DFT results

According to GGA-PBEsol, In3GaSb2Bi2 (Cm) has a density of 6.450 g/cm³, a mean distance to the nearest neighbour of 2.769 Å, a lattice constant a of 15.26 Å, a lattice constant b of 4.597 Å, a lattice constant c of 8.013 Å and a β of the conventional cell of 99.91 °.
In experiments on unstrained Ba2Ti2Fe2As4O (I4/mmm), the band gap is 0 eV (a metal, no gap). At the GGA-PBEsol level, Ba2Ti2Fe2As4O (I4/mmm) (+3.6% biaxial strain in the (001) plane) (remark: doubtful) shows a theoretical band gap of 0.0 eV.
According to r²SCAN, HfZr2Ti3N6 (C2/m) (-0.5% biaxial strain in the (001) plane) has a volume of 11 Å³ per atom.
At the GGA-PBEsol level, YIn5N6 (P2/m) shows a volume of 13 Å³ per atom.
At the GFN1-xTB (tight binding) level, a two-dimensional crystal of WZrTiS6 shows a theoretical band gap of 0.0 eV.
At the r²SCAN level, Sc2GeSiO7 (Cm) (remark: doubtful) shows a hole mass (harmonic mean over directions) of 2.942 m_e.
At the PET-OMat-S (machine-learned potential) level, Ni4SiTi3 (Pm) shows a bulk modulus of 162 GPa.
At the r²SCAN level, TiReTe4 (P-6m2) (remark: doubtful: it includes the strain energy of another functional's geometry) shows a formation energy of -0.3 eV per atom.
When unstrained GaN (hexagonal, P63mc) is measured, the hole mass is 0.6 m_e (298 K). According to r²SCAN, rock-salt GaN (Fm-3m) (+0.8% uniaxial strain along [111]) has a hole mass (harmonic mean over directions) of 0.633 m_e, an energy relative to the unstrained cell of 0.972 meV/atom and a uniaxial stress, positive in tension of 4.149 GPa.
At the DFT-LDA level, a sheet of HfZrNbSe6 shows a density of states within about 0.2 eV of the Fermi level of 0.506 states/eV per atom.
According to GGA-PBE, TiNbO4 (I-4m2) has a density of states within about 0.2 eV of the Fermi level of 0.748 states/eV per atom.
Experimentally, In0.5Al0.5P (alloy, F-43m) has a smallest direct gap of 2.69 eV (film, 5 K). According to WC, CuPt-type In0.5Al0.5P has a theoretical band gap of 1.3 eV.
According to DFT-LDA, GeSi11 (R3) (remark: without LO-TO splitting) has a highest zone-center phonon frequency of 504 cm⁻¹.
At the GGA-PBEsol level, TaWMo2N4 (P3m1) (+1% uniaxial strain along [0001], other dimensions held) shows a density of states within about 0.4 eV of the Fermi level of 0.417 states/eV per atom, an energy relative to the unstrained cell of 2.524 meV/atom and a uniaxial stress, positive in tension of 8.228 GPa.
As measured, unstrained HfO2 (P21/c) has a volume of 11.53 Å³/atom (diffraction). At the GGA-PBEsol level, HfO2 (P42/nmc) (+3% uniaxial strain along [001]) shows a volume of 11 Å³ per atom.
At the DFT-LDA level, rhombohedral Bi2Se3 (R-3m) shows a lowest optical phonon at the zone centre (negative if imaginary) of 46.08 cm⁻¹.
According to PW91, a two-dimensional crystal of NiO2 has a theoretical band gap of 1.3 eV.
At the GGA-PBEsol level, tetragonal ZrOS (-3% uniaxial strain along [110]) shows an energy relative to the unstrained cell of 11.30 meV/atom and a uniaxial stress, positive in tension of -9.108 GPa.
According to GGA-PBEsol, WCr3O8 (Pm) has a net magnetic moment of 0.6 μB per atom.
At the GGA-PBE level, Ga3As2Sb (I-4m2) shows a shear modulus (Hill average) of 35.02 GPa, a Young's modulus (Hill average) of 86.41 GPa, an elastic constant C11 of 106.0 GPa, an elastic constant C12 of 19.06 GPa, an elastic constant C13 of 37.31 GPa and an elastic constant C33 of 87.45 GPa.
According to GGA-PBE, Ti8Al4CN3 (P-3m1) has a lattice constant a of 3.013 Å, a lattice constant c of 27.30 Å, a density of 4.215 g/cm³, a mean distance to the nearest neighbour of 2.277 Å, a shortest distance from N to its first shell of neighbours of 2.085 Å and a longest distance from N to its first shell of neighbours of 2.092 Å.
At the rVV10 level, PbMgSeTe (R3m) shows a hole mass (harmonic mean over directions) of 0.374 m_e, a shear modulus (Hill average) of 9.68 GPa, a Young's modulus (Hill average) of 26.52 GPa, an elastic constant C11 of 46.66 GPa and an elastic constant C12 of 27.40 GPa.
According to HSE, Pb3HfTi2O9 (P4/mmm) has a theoretical band gap of 2.9 eV.
According to GGA-PBE, a sheet of GeSb2Te4 (remark: doubtful) has an ionization potential of 5.1 eV.
Experimentally, ScRh3B (Pm-3m) has a volume of 13.56 Å³/atom (diffraction). At the PET-MAD-S 1.6 (machine-learned potential) level, perovskite-type ScRh3B shows a volume of 14 Å³ per atom.
At the MACE-MPA-0 (machine-learned potential) level, HgTiPt2 (Fm-3m) (remark: without LO-TO splitting) shows a highest zone-center phonon frequency of 135 cm⁻¹.
According to PBE+D3(BJ), HfSnS4 (P-3m1) (remark: without LO-TO splitting) has a highest zone-center phonon frequency of 353 cm⁻¹.
According to mBJ, Sr2OCl2 (Cmmm) (on the lattice of Ba2OCl2) (remark: doubtful) has a hole mass (harmonic mean over directions) of 4.913 m_e.
Experimentally, SiC (phase not stated) has a formation enthalpy of -0.338 eV/atom (298 K). At the DFT-LDA level, rock-salt SiC (Fm-3m) shows a formation energy of 0.4 eV per atom.
According to GGA-PBE, ordered Na0.5Li0.5Cl0.5Br0.5 (R3m) (at 0.5 GPa) has a lowest optical phonon at the zone centre (negative if imaginary) of 83.70 cm⁻¹, a mean electronic relative permittivity of 2.924, a long-wavelength refractive index (mean over directions) of 1.710 and a birefringence (extraordinary less ordinary index) of -0.012.
At the SevenNet-l3i5 (machine-learned potential) level, TiMnGa2 (Cmmm) (+0.75% biaxial strain in the (001) plane) shows a volume of 15 Å³ per atom.
At the HSE06@PBE level, BaSnHf2O6 (P4/mmm) shows a theoretical band gap of 4.3 eV.